Mg1 Se3 Zn2 in Cc, no. 9
functional: Boltzmann equation in r²SCAN
ratio of largest to smallest principal lattice thermal conductivity at room temperature from the phonon Boltzmann equation at the r²SCAN level: 1.15
lowest principal lattice thermal conductivity at room temperature from the phonon Boltzmann equation with r2SCAN force constants: 10.68 W/m-K
mean ratio of phonon line width to phonon frequency at room temperature (DFT-BTE, r2SCAN): 0.85 %
Tr(κL)/3 (r2SCAN, T = 300 K): 11.4 W/m-K
lab value: Mg1 Se3 Zn2 (alloy, P63mc): thermal conductivity = 2.287 W/(m K) (295 K, photopyroelectric calorimetry)

Pt2SeS in P-4m2
functional: Boltzmann equation in r²SCAN
ratio of largest to smallest principal lattice thermal conductivity at room temperature from the phonon Boltzmann equation at the r²SCAN level: 1.18
lowest principal lattice thermal conductivity at room temperature from the phonon Boltzmann equation with r2SCAN force constants: 43.54 W/m-K
average frequency-normalised phonon broadening at room temperature at the r2SCAN level: 0.3 %
directionally averaged lattice thermal conductivity κL at room temperature from the r2SCAN phonon BTE: 48.88 W/m-K

ordered Al2Ge0.5Si0.5As2 in Pmn21, no. 31
functional: Boltzmann equation in r²SCAN
ratio of largest to smallest principal lattice thermal conductivity at room temperature from the phonon Boltzmann equation at the r²SCAN level: 1.42
lowest principal lattice thermal conductivity at room temperature from the phonon Boltzmann equation with r2SCAN force constants: 54.01 W/m-K
mean ratio of phonon line width to phonon frequency at room temperature (DFT-BTE, r2SCAN): 0.25 %
Tr(κL)/3 (r2SCAN, T = 300 K): 65.8 W/m-K

Ca1 O6 Pt3 in Immm, no. 71
functional: Boltzmann equation in r²SCAN
remark: without scattering by electrons
ratio of largest to smallest principal lattice thermal conductivity at room temperature from the phonon Boltzmann equation at the r²SCAN level: 5.34
lowest principal lattice thermal conductivity at room temperature from the phonon Boltzmann equation with r2SCAN force constants: 6.93 W/m-K
directionally averaged lattice thermal conductivity κL at room temperature from the r2SCAN phonon BTE: 18.47 W/m-K